Volume: theory against experiment

GdMnGe (Pnma)
- calculated, r2SCAN: 20.44 Å³/atom
- experiment: 20.21 Å³/atom (diffraction)
- experiment: 20.35 Å³/atom (diffraction)

Gd2B5 (P21/c)
- calculated, r2SCAN: 12.79 Å³/atom
- experiment: 12.79 Å³/atom (diffraction)

Li(C2H3N)(BF4) (P21/c)
- calculated, r2SCAN+rVV10: 10.78 Å³/atom
- calculated, r2SCAN: 11.54 Å³/atom
- experiment: 11.87 Å³/atom (110 K, diffraction)

CoMoTeO6 (P21212)
- calculated, PBE: 14.03 Å³/atom
- calculated, r2SCAN+rVV10: 12.76 Å³/atom
- calculated, r2SCAN+U+rVV10: 12.84 Å³/atom
- experiment: 12.94 Å³/atom (150 K, diffraction)